GGA-PBEsol run on LaBiFe2O6 [R3], no spin finished: calculated band gap = 0.0 eV [measured: LaBiFe2O6 (orthorhombic perovskite, Pnma): band gap = 2.17 eV (ceramic, UV-Vis-NIR diffuse reflectance)]
r2SCAN+D3(BJ) run on trigonal Hf2ZrTiSe8 [No. 164], +1.2% isotropic strain within the (0001) plane finished: calculated band gap = 0.3 eV
HSE06@PBE run on orthorhombic LiBiZr2Se6 [No. 25] finished: calculated band gap = 1.2 eV
r2SCAN+D3(BJ)-ATM run on monoclinic Ge3Si3N8 [No. 9] finished: calculated band gap = 3.6 eV